DFT results

Ga2STe2 (Imm2), -0.75% biaxial strain in the (100) plane by r2SCAN meta-GGA -> strain energy 0.968 meV atom⁻¹, average in-plane stress (tensile positive) -0.575 GPa
Zn3Se2Te (I-4m2) by DFT (PBEsol) (remark: doubtful) -> εs 11
Cs2Rb2HgSb2 (R-3m), +2% biaxial strain in the (0001) plane, other dimensions held by r2SCAN meta-GGA -> harmonic mean of the directional hole effective masses 1.346 m₀, strain energy 2.957 meV atom⁻¹, average in-plane stress (tensile positive) 0.455 GPa
RuCoCuAl (P4mm), +1.5% shear strain between [001] and [110] by r2SCAN meta-GGA -> electronic DOS in a window of about ±0.2 eV centered on the Fermi energy 0.728 states/eV per atom, ⟨vF⟩ 3.247 10⁵ m/s, spin polarisation near the Fermi level -63.55 %, largest local magnetic moment (spin contribution) 1.404 μ_B, strain energy 1.253 meV atom⁻¹, shearing stress 2.193 GPa
Sr2PtCoSi2 (P-4m2), +1.6% biaxial strain in the (001) plane by DFT-LDA -> volume per atom 22 Å³/atom
SnGe (C2/m), +0.8% biaxial strain in the (001) plane by DFT (PBEsol) -> volume per atom 29 Å³/atom
Pb2GeBr6 (R-3m) by r2SCAN+rVV10 -> elastic modulus C13 10.85 GPa, elastic modulus C33 20.35 GPa, elastic modulus C44 7.01 GPa, polycrystalline Poisson's ratio ν (Hill average) 0.294
C5H10N2O6 (P21), at 2 GPa by r2SCAN+D3(BJ) -> volume per atom 8 Å³/atom; vs measured: C5H10N2O6 (P21) at ambient pressure: volume 9.01 Å³/atom (80 K, diffraction)
CrPd5Te (P4/mmm), at 4 GPa by HSE06 hybrid DFT -> computed band gap 0.0 eV
CsK2AsO4 (I-42m), +1% uniaxial strain along [110] by HSE06 hybrid DFT -> volume per atom 21 Å³/atom
CrTi2HfC2N2 (Cm), Cm order with 29% unlike pairs by r2SCAN meta-GGA -> volume per atom 10 Å³/atom
NbMn4Mo5 (P4/mmm) by DFT (PBEsol) -> magnetic moment per atom 0.4 μB/atom